Simulation summary

Task: estimate the DFT-PBEsol result for Ba3Ti2SnO9 (Pmm2) (+4.5% uniaxial strain along [010]).
Answer: unit-cell parameter a 3.981 Å, lattice parameter b 12.55 Å, lattice parameter c 4.028 Å, D_calc 6.357 g cm⁻³, average nearest-neighbor distance 2.125 Å and shortest Sn–X distance (X in the first shell) 1.990 Å

Task: estimate the DFT-PBE result for ordered ZnS₀.₇₅Se₀.₂₅ (P3m1).
Answer: unit-cell parameter a 3.899 Å, lattice parameter c 12.77 Å, D_calc 4.312 g cm⁻³ and average nearest-neighbor distance 2.371 Å

Q: What does DFT-PBEsol give for CoNiCu (I4mm)?
A: The unit-cell parameter a is 2.464 Å, the lattice parameter c is 10.58 Å, the D_calc is 9.367 g cm⁻³ and the average nearest-neighbor distance is 2.426 Å.

Q: What does PBE+U give for Li₅Ca₂Eu₂As₅ (Cmcm)?
A: The unit-cell parameter a is 4.269 Å, the lattice parameter b is 34.80 Å and the lattice parameter c is 8.305 Å.

Task: estimate the DFT-PBEsol result for VWN₂ (Pmm2) (5 GPa).
Answer: unit-cell parameter a 2.736 Å, lattice parameter b 2.788 Å, lattice parameter c 4.803 Å, D_calc 11.92 g cm⁻³, average nearest-neighbor distance 2.097 Å and shortest W–X distance (X in the first shell) 2.114 Å

Q: What does DFT-PBEsol give for W₂MoO₉ (Cmmm) (ε_biax = -3% in the (010) plane)?
A: The unit-cell parameter a is 7.185 Å, the lattice parameter b is 12.92 Å, the lattice parameter c is 3.689 Å, the D_calc is 5.891 g cm⁻³, the average nearest-neighbor distance is 1.866 Å and the shortest O–X distance (X in the first shell) is 1.844 Å.

Task: estimate the DFT (LDA) result for NbNiSi (F4̄3m) (ε_biax = -2.25% in the (111) plane).
Answer: unit-cell parameter a 5.530 Å, D_calc 7.069 g cm⁻³, average nearest-neighbor distance 2.372 Å, shortest Si–X distance (X in the first shell) 2.365 Å, maximum distance from Si to its first-shell neighbors 2.480 Å and strain component in the direction normal to (111) 2.368 %

Q: What does DFT-r2SCAN give for TiTaWSi6 (P2) (-3% uniaxial strain along [001])?
A: The unit-cell parameter a is 4.690 Å, the lattice parameter b is 6.527 Å, the lattice parameter c is 4.574 Å, the D_calc is 7.881 g cm⁻³, the average nearest-neighbor distance is 2.528 Å and the shortest W–X distance (X in the first shell) is 2.562 Å.

Q: What does DFT-PBE give for ordered PbS₀.₅Se₀.₅ (P4/mmm) (ε_biax = +1.2% in the (001) plane)?
A: The unit-cell parameter a is 4.379 Å, the lattice parameter c is 6.096 Å, the D_calc is 7.466 g cm⁻³, the average nearest-neighbor distance is 3.048 Å, the shortest Pb–X distance (X in the first shell) is 3.048 Å and the maximum distance from Pb to its first-shell neighbors is 3.096 Å.

Q: What does DFT-PBEsol give for Zr₃P₂S₃ (P6̄2m) (-1.5% [0001] uniaxial strain)?
A: The unit-cell parameter a is 7.075 Å, the lattice parameter c is 3.490 Å, the D_calc is 4.739 g cm⁻³, the average nearest-neighbor distance is 2.551 Å, the shortest Zr–X distance (X in the first shell) is 2.476 Å and the maximum distance from Zr to its first-shell neighbors is 2.777 Å.

Q: What does DFT (LDA) give for HfZrN2 (P-6m2)?
A: The unit-cell parameter a is 3.122 Å, the lattice parameter c is 5.380 Å, the D_calc is 10.89 g cm⁻³ and the average nearest-neighbor distance is 2.243 Å.

Q: What does DFT-PBEsol give for TiSiC2 (R3m)?
A: The unit-cell parameter a is 3.169 Å, the lattice parameter c is 15.99 Å, the D_calc is 3.583 g cm⁻³, the average nearest-neighbor distance is 1.927 Å, the shortest C–X distance (X in the first shell) is 1.900 Å and the maximum distance from C to its first-shell neighbors is 2.068 Å.

Q: What does PBE+U give for LiCdCoF₆ (C2/c)?
A: The unit-cell parameter a is 5.106 Å, the lattice parameter b is 9.045 Å, the lattice parameter c is 9.727 Å and the conventional unit cell angle β is 90.20 degrees.

Measurements on AlN (2H, P63mc) find a density of 3.26 g/cm³.
Q: What does DFT-PBE give for layered hexagonal AlN (P6₃/mmc)?
A: The unit-cell parameter a is 3.312 Å, the lattice parameter c is 4.187 Å, the D_calc is 3.422 g cm⁻³, the average nearest-neighbor distance is 1.912 Å and the closest interatomic contact involving aluminum is 1.912 Å.

Q: What does DFT-PBE give for Fe₆PtNi₅ (P4/mmm)?
A: The unit-cell parameter a is 2.573 Å, the lattice parameter c is 21.46 Å, the D_calc is 9.631 g cm⁻³, the average nearest-neighbor distance is 2.527 Å, the shortest Ni–X distance (X in the first shell) is 2.521 Å and the maximum distance from Ni to its first-shell neighbors is 2.573 Å.

Measurements on NiWO4 (P2/c) find a = 4.6, b = 5.666, c = 4.912 Å (powder X-ray diffraction, on the paper's own axes).
Q: What does DFT-PBE give for wolframite NiWO₄ (-2.4% [100] uniaxial strain)?
A: The unit-cell parameter a is 4.504 Å, the lattice parameter b is 5.765 Å, the lattice parameter c is 4.990 Å, the D_calc is 7.858 g cm⁻³, the average nearest-neighbor distance is 1.895 Å and the shortest Ni–X distance (X in the first shell) is 2.034 Å.

Experiment gives unstrained MoN (hexagonal) a density of 9.2 g/cm³ (298 K).
Task: estimate the DFT-PBE result for MoN (P6₃/mmc) (ε_biax = -3% in the (0001) plane).
Answer: unit-cell parameter a 2.772 Å, lattice parameter c 11.59 Å, D_calc 9.469 g cm⁻³, average nearest-neighbor distance 2.142 Å, shortest Mo–X distance (X in the first shell) 2.126 Å and maximum distance from Mo to its first-shell neighbors 2.193 Å

Q: What does DFT (LDA) give for KLaZr₂O₆ (I4̄2m)?
A: The unit-cell parameter a is 5.658 Å, the lattice parameter c is 8.331 Å, the D_calc is 5.685 g cm⁻³, the average nearest-neighbor distance is 2.173 Å, the shortest La–X distance (X in the first shell) is 2.406 Å and the maximum distance from La to its first-shell neighbors is 2.406 Å.

Task: estimate the DFT-PBE result for SnSi₂O₆ (C222) (4 GPa).
Answer: unit-cell parameter a 5.228 Å, lattice parameter c 5.872 Å, D_calc 3.152 g cm⁻³, average nearest-neighbor distance 1.657 Å and average of the 4 shortest interatomic distances from the Sn site 1.929 Å

In experiments on P (orthorhombic black phosphorus (A17), Cmce), a = 3.313, b = 10.473, c = 4.374 Å (neutron powder diffraction, on the paper's own axes). In experiments on unstrained P (A17, Cmce), the density is 2.69 g/cm³ (293 K).
Task: estimate the PBE+D3(BJ) result for P (Cmce) (ε_biax = +2.4% in the (010) plane).
Answer: unit-cell parameter a 3.407 Å, lattice parameter b 10.15 Å, lattice parameter c 4.264 Å, D_calc 2.789 g cm⁻³, average nearest-neighbor distance 2.249 Å and shortest P–X distance (X in the first shell) 2.249 Å

Task: estimate the DFT-PBE result for HfV₂O₆ (C222) (ε_biax = -2% in the (100) plane).
Answer: unit-cell parameter a 5.803 Å, lattice parameter b 10.08 Å, lattice parameter c 6.283 Å, D_calc 3.400 g cm⁻³, average nearest-neighbor distance 1.796 Å and shortest O–X distance (X in the first shell) 1.777 Å

When BN (P63/mmc) is measured, a = 2.49 Å (graphite-like layered) and the density is 2.255 g/cm³ (hexagonal, 293 K).
Q: What does rev-vdW-DF2 give for hexagonal BN?
A: The unit-cell parameter a is 2.513 Å, the lattice parameter c is 6.574 Å, the D_calc is 2.293 g cm⁻³ and the average nearest-neighbor distance is 1.451 Å.

Q: What does PBE+D3(BJ) give for TiSnTe4 (P2/m) (-2% uniaxial strain along [010])?
A: The unit-cell parameter a is 6.213 Å, the lattice parameter b is 3.753 Å, the lattice parameter c is 7.310 Å, the D_calc is 6.606 g cm⁻³, the average nearest-neighbor distance is 2.793 Å and the shortest Ti–X distance (X in the first shell) is 2.756 Å.

Q: What does r2SCAN+rVV10 give for NbW₃Se₈ (P6̄m2) (ε_biax = +1% in the (0001) plane)?
A: The unit-cell parameter a is 3.373 Å, the lattice parameter c is 26.02 Å, the D_calc is 8.268 g cm⁻³, the average nearest-neighbor distance is 2.554 Å, the shortest Se–X distance (X in the first shell) is 2.545 Å and the maximum distance from Se to its first-shell neighbors is 2.581 Å.